At the PET-OMAD-S (machine-learned potential) level, tungstic oxide (WO₃) (Im3̄, cubic) shows a V/N of 13.8 Å3/atom. Experiment gives WO3 (P21/c) a volume of 13.24 Å³/atom (diffraction).
At the DFT-r2SCAN level, SnSe₂O₆ (Pa3̄, cubic) (under uniaxial strain of +0.75% in the [001] direction) shows a strain energy of 0.056 meV per atom and a uniaxial stress σ (positive in tension) of 0.235 GPa.
According to GW (G₀W₀@PBEsol), Ca2ZnN2 (I4/mmm) has a theoretical lowest direct bandgap of 1.922 eV. As measured, it has a smallest direct gap of 1.9 eV (crystalline Ca2ZnN2, powder).
At the DFT (LDA) level, InGaAsSb (R3m, rhombohedral) (under 6 GPa pressure) shows a theoretical bandgap energy of 0.22 eV.
At the DFT-PBE level, Fe₆CoPt (P4/mmm, tetragonal) (under uniaxial strain of -2.4% in the [110] direction) shows a magnetic moment per atom of 2.28 μB per atom.
According to PET-OMat-S (machine-learned potential), Zr₂Ag (I4/mmm, tetragonal) (under 1.5 GPa pressure) has a V/N of 21.2 Å3/atom. In the lab, Zr2Ag (I4/mmm) at ambient pressure shows a volume of 21.08 Å³/atom (diffraction).
At the DFT-PBE level, ordered Ga₀.₅Al₀.₅N (P3m1, trigonal) shows a Hill shear modulus of 112.1 GPa, a polycrystalline Young's modulus (Hill) of 279.4 GPa, a second-order elastic constant C11 of 348.9 GPa, a second-order elastic constant C12 of 119.8 GPa and a second-order elastic constant C13 of 86.25 GPa.
At the DFT-PBEsol level, cubic perovskite barium lithium fluoride (+4.5% shear deformation between [110] and [001]) shows an εs of 15.5. Experiment gives unstrained LiBaF3 (cubic, Pm-3m) a static permittivity of 11.71.
According to rev-vdW-DF2, ordered Hf₀.₅Ti₀.₅S₂ (P3̄m1, trigonal) (biaxially strained by -1% in the (0001) plane) has a V/N of 20.1 Å3/atom.
According to DFT-PBE, tetragonal germanium oxide has a theoretical bandgap energy of 1.62 eV. Experimentally, it has a band gap of 4.68 eV (rutile, 10 K, optical absorption).
At the EAM (force field) level, B11 TiCu shows an energy relative to the P6̄m2 phase of -21.31 meV per atom.
According to DFT-PBEsol, SrCuOSe (Cmcm) (on the lattice of SrCuOS) has an average nearest-neighbour interatomic distance of 2.135 Å and a mean first-shell distance at the Se site of 2.277 Å.
According to DFT-HSE06, a two-dimensional structure of tungsten disulphide (WS₂) (in-plane εxx = εyy = +1%) has an E_vac − E_CBM of 4.17 eV.
According to DFT-PBEsol, RuFe₂Ni (P4/mmm, tetragonal) (under uniaxial strain of +1% in the [001] direction) has a unit-cell parameter a of 2.970 Å, a lattice constant c of 5.249 Å, a calculated density of 9.737 g/cc, an average nearest-neighbour interatomic distance of 2.453 Å, a minimum distance from Ru to its nearest neighbors of 2.527 Å and a first-shell Ru bond distance (max.) of 2.624 Å.
At the DFT-PBE level, GdCo₄B₄ (P4₂/nmc, tetragonal) (ε = +2.4% along [110], all other strain components zero) shows a magnetic moment per atom of 0.81 μB per atom.
According to DFT-r2SCAN, chromium orthoniobate (CrNbO₄) (I4̄m2, tetragonal) (biaxially strained by +1% in the (110) plane) has a unit-cell parameter a of 3.899 Å, a lattice constant c of 9.560 Å, a calculated density of 4.775 g/cc, an average nearest-neighbour interatomic distance of 1.983 Å, a minimum distance from O to its nearest neighbors of 1.978 Å and a first-shell O bond distance (max.) of 2.011 Å.
At the rev-vdW-DF2 level, Pb5C3Ge2 (P3m1) (at 1.5 GPa) shows a volumetric strain of -2.760 %.
According to DFT-PBEsol, vanadium trioxide (V₂O₃) (R3̄m, rhombohedral) (biaxially strained by +0.8% in the (0001) plane) has a V/N of 18.2 Å3/atom. As measured, unstrained V2O3 (R-3c) has a volume of 9.88 Å³/atom (diffraction).
According to DFT-PBEsol, ScIn2AlO6 (R3) (-1% uniaxial strain along [0001]) has an average lateral strain of 0.232 %.
According to DFT-r2SCAN, VW₃ (Cmmm, orthorhombic) (biaxially strained by +2.4% in the (010) plane) has a first-shell W bond distance (max.) of 3.202 Å and an out-of-plane strain ε⊥ for the (010) orientation of -2.220 %.
At the HSE06@PBE level, a two-dimensional structure of tungsten telluride (WTe₂) (in-plane εxx = εyy = +2%) shows a theoretical bandgap energy of 1.38 eV.
At the SevenNet-l3i5 (machine-learned potential) level, ScGaO3 (R32) shows a Hill shear modulus of 74.52 GPa, a polycrystalline Young's modulus (Hill) of 196.6 GPa, a second-order elastic constant C11 of 310.7 GPa, a second-order elastic constant C12 of 148.5 GPa, a second-order elastic constant C13 of 116.4 GPa and a second-order elastic constant C33 of 261.3 GPa.
According to PET-MAD-S 1.6 (machine-learned potential), Li₂InAlTe₄ (I4̄, tetragonal) has a second-order elastic constant C44 of 18.61 GPa, a Poisson's ratio νH in the Hill approximation of 0.294, a polycrystalline longitudinal elastic wave velocity vl of 3.147 km s⁻¹, an isotropic aggregate VS of 1.698 km s⁻¹ and a Debye temperature (elastic) of 178.6 K.
At the WC level, PtNi (R3̄m, rhombohedral) shows a DOS near EF (about ±0.2 eV) of 1.428 states/eV per atom, a Fermi velocity averaged over the Fermi surface of 3.443 10⁵ m/s, a spin polarization around the Fermi energy of -63.85 % and a maximum atom-resolved spin moment of 0.799 Bohr magnetons. Experiment gives Ni0.5Pt0.5 (alloy, Fm-3m) an ordered moment of 0.28 μB (for Ni, magnetic diffuse neutron scattering).